Compound & Symmetry & System & experiment & Functional & Remark & Result \\
\hline
Cl & Pbca & at 8 GPa & - & HSE06+BSE & - & binding energy of the lowest Q = 0 exciton 0.995 eV \\
Ca$_3$FeN$_3$ & Cmcm & - & - & DFT-PBEsol & doubtful & largest atomic spin magnetic moment 1.462 Bohr magnetons \\
FeC$_6$Si$_2$N$_6$ & P$\bar{3}$m1 & - & - & DFT-HSE06 & - & calculated energy band gap 4.3 eV \\
SrAuIn$_3$ & I4mm & - & - & SevenNet-0 (machine-learned potential) & - & average volume per atom 28 Å³ per atom \\
ZnPb$_4$S$_3$Se$_2$ & I4/mmm & - & - & HISS+SOC & - & calculated minimum direct energy gap 1.265 eV \\
C6H4Br2O2Se & Pc & - & - & MS-B86bl & - & calculated minimum direct energy gap 3.336 eV \\
C$_4$H$_5$N$_3$O$_2$ & P1 & - & - & GLLB-SC & doubtful & electron effective mass m* 4.62 m₀ \\
TlPrS$_2$ & R$\bar{3}$m & - & - & DFT-PBEsol & - & net magnetization 0.5 μB per atom \\
Ca8BiAsTe4Br2 & C222 & - & - & DFT-PBEsol & - & hole effective mass (harmonic mean over directions) 0.293 m₀ \\
Sc$_2$SnN$_3$ & P$\bar{3}$m1 & - & - & v2-sregTM & - & N(E) within ~0.2 eV of E$_F$ 0.226 states/eV per atom \\
Zr$_3$Sn & P6$_3$/mmc & - & - & DFT-PBEsol & doubtful: the cell is unstable against strain in DFT & elastic constant C$_{11}$ 39.79 GPa; elastic constant C$_{12}$ 215.0 GPa; elastic constant C$_{13}$ 72.87 GPa; elastic constant C$_{33}$ 196.6 GPa; elastic constant C$_{44}$ 33.46 GPa \\
TiRhCoGa & I$\bar{4}$m2 & - & - & DFT (LDA) & - & N(E) within ~0.4 eV of E$_F$ 0.765 states/eV per atom; largest atomic spin magnetic moment 0.636 Bohr magnetons \\
ordered Sr$_{0.5}$Ca$_{0.5}$Sn$_{0.5}$Ge$_{0.5}$Se$_2$ & P$\bar{1}$ & - & - & DFT-r2SCAN & - & formation enthalpy -1.2 eV per atom \\
rock salt SrO & Fm$\bar{3}$m & - & volume = 17.18 Å³/atom (diffraction) & MACE-MPA-0 (machine-learned potential) & - & average volume per atom 18 Å³ per atom \\
ordered AgZnAl$_{0.5}$Ga$_{0.5}$S$_3$ & P1 & - & - & DFT-HSE06 & - & calculated energy band gap 2.1 eV \\
Fr$_4$HgP$_2$ & R$\bar{3}$m & - & - & DD-RSH-CAM & - & calculated energy band gap 1.3 eV \\
Cu2ZnSiSe4 & Pmn21 & +2% biaxial strain in the (010) plane & Cu2ZnSiSe4 (Pmn21): band gap = 2.35 eV (roughly, a direct gap, at room temperature, by electrolyte electroreflectance, on a single crystal) & PBEsol+D3 & - & calculated energy band gap 0.3 eV \\
ZrIr2Au & P4/mmm & - & - & DFT-r2SCAN & - & formation enthalpy -0.6 eV per atom \\
CrTiH$_5$ & Immm & - & - & DFT-r2SCAN & doubtful & DOS spin polarization near E$_F$ -48.96 %; largest atomic spin magnetic moment 2.617 Bohr magnetons \\
Nb$_3$Co$_8$Pt & P3m1 & at 12 GPa & - & DFT-PBEsol & - & average volume per atom 12 Å³ per atom \\
Si$_4$CN$_3$ & Cmmm & - & - & RPA@r²SCAN & - & formation enthalpy 0.5 eV per atom \\
Cd$_6$Si$_2$NF & Fm$\bar{3}$m & on the lattice of Ca6Si2NF & - & LAK & - & N(E) within ~0.2 eV of E$_F$ 0.353 states/eV per atom \\
CsRbAg6Te4 & C2/m & +1.6% uniaxial strain along [001], other dimensions held & - & DFT-r2SCAN & - & ΔE vs. the undeformed cell 0.769 meV atom⁻¹; uniaxial stress (tension positive) 0.393 GPa \\
KN3 & R-3m & - & - & MACE-MPA-0 (machine-learned potential) & - & elastic constant C$_{44}$ 7.19 GPa; Voigt-Reuss-Hill Poisson ratio ν$_{VRH}$ 0.392; aggregate compressional wave velocity V$_P$ 4.553 km s⁻¹; transverse acoustic velocity v$_T$ in polycrystalline form 1.916 km s⁻¹; Debye temperature from elastic constants 235.5 K \\